First-principles data

| Formula | Space group | Case | Method | Remark | Bulk modulus [GPa] | lab value |
|---|---|---|---|---|---|---|
| YCoC | P42/mmc | - | HSE12s | doubtful | 123 | - |
| Na5CuO2Te | P4/mmm | - | PBEsol | - | 34 | - |
| Ni8Co | I4/mmm, tetragonal | - | SevenNet-0 (machine-learned potential) | - | 223 | - |
| Al2In2SbAs3 | P3m1, trigonal | - | MACE-MPA-0 (machine-learned potential) | - | 55 | - |
| SrMgSCl2 | P2/m | - | rVV10 | - | 28 | - |
| Zr4Ti2VBi | Amm2 | - | MACE-MPA-0 (machine-learned potential) | - | 88 | - |
| PtAg7 | C2/m, monoclinic | - | r2SCAN | - | 118 | - |
| CdLiBN2 | I-4m2, tetragonal | - | AM05+U | - | 79 | - |
| Zn3SnHg2S6 | P1 | - | MACE-MPA-0 (machine-learned potential) | - | 49 | - |
| SnCr3 | Pm-3n, cubic | - | SOGGA | - | 223 | - |
| Al2Cd2O5 | R3m, rhombohedral | - | MACE-MPA-0 (machine-learned potential) | - | 136 | - |
| Hf2Si | Pnma | - | PBEsol | - | 141 | - |
| CSe2 | Cmce, orthorhombic | at 0.5 GPa | HSE06+D3 | - | 7 | - |
| Ag5ZnLa4 | Amm2, orthorhombic | - | PBEsol | - | 55 | - |
| BeMgSi2P4 | I-4, tetragonal | - | r2SCAN | - | 89 | - |
| Nb3TiC2Sn2 | P3m1, trigonal | - | PBEsol | - | 163 | - |
| cubic double perovskite WMgBa2O6 | - | - | PBEsol | - | 136 | bulk modulus 137 GPa (powder, high-pressure equation of state) |
| Bi2NiRuTi2 | I-42d, tetragonal | using the Zr2RuNiBi2 cell parameters | LC-ωPBE | - | 105 | - |
| Y2TeS | R3m, rhombohedral | - | PET-MAD-S 1.6 (machine-learned potential) | - | 73 | - |
| SrSe2 | C2/c, monoclinic | - | optB88-vdW | - | 41 | - |
| ZrCu4Zn | F-43m | - | PBEsol | - | 152 | - |
| TlCuS2 | P-4m2, tetragonal | - | PBEsol | - | 67 | - |
| ZnNi2Co | P4/mmm, tetragonal | - | PBEsol | - | 195 | - |
| Al3Ti2 | I4/mmm, tetragonal | - | PBEsol | - | 111 | - |
| RhNiAl3 | P3m1, trigonal | - | PBEsol | - | 149 | - |
| Bi2Sb2Se3Te3 | Pm, monoclinic | - | MACE-MPA-0 (machine-learned potential) | - | 22 | - |
| LaH2Br | R-3m, rhombohedral | - | PBEsol+D3(BJ) | - | 44 | - |
| PtRh4Si2 | R-3m, rhombohedral | - | HSE06 | - | 225 | - |
| In2AlN2P | Imm2, orthorhombic | - | SevenNet-l3i5 (machine-learned potential) | - | 101 | - |
| NiAu4 | I4/mmm, tetragonal | - | EAM (force field) | - | 159 | - |
| In3Se2S | Immm, orthorhombic | - | MACE-MPA-0 (machine-learned potential) | - | 25 | - |
| Y3Si2C2 | I4/mmm | - | r2SCAN | - | 100 | - |